C5H12ClN (P21/c): theory against experiment

### Volume
| source | value | notes |
|---|---|---|
| r2SCAN+rVV10 | 8.69 Å³/atom | calculated |
| measured | 9.21 Å³/atom | 173 K, diffraction |